Calculated properties

Formula	Space group	Theory	Computed band gap [eV]	observed
TlInS2	R-3m	HSE06	1.3	TlInS2 (monoclinic layered, C2/c): band gap = 2.23 eV (300 K, optical measurements)